First-principles data

According to SevenNet-l3i5 (machine-learned potential), a (100) slab of CuCaBaO3 (space group C2/m, monoclinic) (18.6 Å thick) has a surface energy of 0.5 J/m2.

At the DFT-r2SCAN level, a (11-20) slab of ordered Ga1.5Al0.5NP (space group R3m, rhombohedral) (7.0 Å thick) shows a calculated smallest direct gap of 1.302 eV.

According to DFT-r2SCAN, a neutral Sb vacancy in LaIrSb (space group P31m) (27-atom cell) has a density of states within about 0.4 eV of the Fermi level of 0.378 states/eV per atom.

At the r²SCAN+D3(BJ) level, ReMo2NbS8 (space group Pmm2, orthorhombic) shows a lattice constant a of 3.235 Å, a lattice constant b of 11.95 Å and a lattice constant c of 5.563 Å.

According to DFT-r2SCAN, a neutral missing Rb atom (10-fold site) in CoRb5TeO2 (space group P4/mmm, tetragonal) (supercell of 36 atoms) has a mean outward shift of the defect site's first shell of neighbours of 0.084 Å and a largest shift of a host atom of 0.245 Å.

According to DFT-PBEsol, Te-site Br (site 2 of 3) in a sheet of Bi2Te3 (1-in-18 replacement) (remark: doubtful) has a work function of 4.1 eV.

At the optB86b-vdW level, a neutral As vacancy (site 2 of 3) in Al5As3Sb2 (space group R3m) (40-atom cell) shows a calculated gap between filled and empty levels of 0.000 eV.

At the r²SCAN+D3(BJ)-ATM level, Cd substituting for Ga (site 3 of 7) in InGa7Te3Se5 (space group P3m1) (1 in 21) (remark: doubtful: it includes the strain energy of another functional's geometry) shows a substitution energy of 1.1 eV.

At the r²SCAN+rVV10 level, HgBe3S4 (space group P-43m, cubic) shows an electron effective mass of 0.22 m_e.

At the DFT-r2SCAN level, the neutral Ga self-interstitial in Bi3GaAg3S8 (space group R-3m, rhombohedral) (supercell of 30 atoms) shows a largest shift of a host atom of 3.787 Å.

According to DFT-r2SCAN, O-site Ge (site 2 of 3) in RuLaBa2O6 (space group P-1, triclinic) (1-in-18 replacement) (remark: not the ground state; doubtful: two programs disagree under PBEsol) has a net spin moment of the cell of 7 μB.

At the SevenNet-l3i5 (machine-learned potential) level, Ni4PtFe4Mn (space group P4mm, tetragonal) (remark: doubtful: it relaxed to a cell whose proportions differ from the given one's by over 8%) shows a shear modulus (Hill average) of 88.02 GPa, a Young's modulus (Hill average) of 236.5 GPa, an elastic constant C11 of 367.4 GPa, an elastic constant C12 of 182.6 GPa, an elastic constant C13 of 224.8 GPa and an elastic constant C33 of 275.6 GPa.

At the r²SCAN+SOC level, Mo2W3Ta (space group P4/mmm, tetragonal) shows a volume of 16 Å³/atom.

At the vdW-DF-cx level, Ga2AuLa (space group R-3m, rhombohedral) shows a density of states within about 0.4 eV of the Fermi level of 0.478 states/eV per atom.

At the MACE-MPA-0 (machine-learned potential) level, Sr12Si3GeO4 (space group Pm) shows a shear modulus (Hill average) of 33.00 GPa, a Young's modulus (Hill average) of 80.82 GPa, a highest zone-centre vibration of the computed cell of 319.0 cm⁻¹, an energy of mixing from Sr3SiO and Sr3GeO in the Pnma structure of -1.490 meV/atom, a Poisson's ratio (Hill average) of 0.225 and a longitudinal speed of sound in a polycrystal of 4.753 km/s.

At the DFT-PBEsol level, ordered Al1.5Ga0.5SSe2 (space group P1, triclinic) (remark: doubtful: it relaxed to a cell whose proportions differ from the given one's by over 8%) shows a hole mass (harmonic mean over directions) of 1.118 m_e, a shear modulus (Hill average) of 20.43 GPa, a Young's modulus (Hill average) of 50.42 GPa, a highest zone-centre vibration of the computed cell of 476.4 cm⁻¹, an energy of mixing from Ga2SSe2 and Al2SSe2 in the Imm2 structure of 1.675 meV/atom and a Poisson's ratio (Hill average) of 0.234.

According to WC, a neutral H vacancy (site 2 of 3) in RbKMg2H6 (space group P4/mmm) (40-atom cell) (remark: doubtful: a missing or small moment may come from starting with too little spin, or none) has a net spin moment of the cell of 0.000 μB and a largest spin moment on one atom of 0.000 μB.

At the DFT-HSE06 level, a neutral missing In atom (next to 6 As) in In6As5Sb (space group P-1, triclinic) (supercell of 24 atoms) shows a density of states within about 0.4 eV of the Fermi level of 0.467 states/eV per atom.

At the DFT-r2SCAN level, the (010) surface of InGa3AsSb3 (space group Cm) (13.8 Å film) shows a work function of 4.3 eV.

At the DFT-HSE06 level, a neutral missing Hf atom (4-fold site) in NbHf2ScO8 (space group I-4, tetragonal) (supercell of 24 atoms) (remark: doubtful) shows a calculated widest gap near the Fermi level of 2.141 eV.

According to M06, Cu-site Ag in GaHg2CuTe4 (space group I-42m, tetragonal) (1-in-4 replacement) has a calculated widest gap near the Fermi level of 1.091 eV and a calculated gap between filled and empty levels of 1.091 eV.

At the DFT-PBEsol level, ZrRhAg2 (space group I4/mmm) shows a lowest optical phonon at the zone centre (negative if imaginary) of 117.9 cm⁻¹.

At the DD-RSH-CAM level, cubic SnBaO3 shows a calculated widest gap near the Fermi level of 3.833 eV and a calculated gap between filled and empty levels of 3.833 eV. In experiments on it, the band gap is 3.17 eV (cubic perovskite, single crystal, 5 K, optical absorption).

According to DFT-HSE06, orthorhombic Pt3Si (remark: doubtful: it includes the strain energy of another functional's geometry) has a formation energy of -0.7 eV/atom. In the lab, Pt3Si (phase not stated) shows a formation enthalpy of -211 kJ/mol (298 K).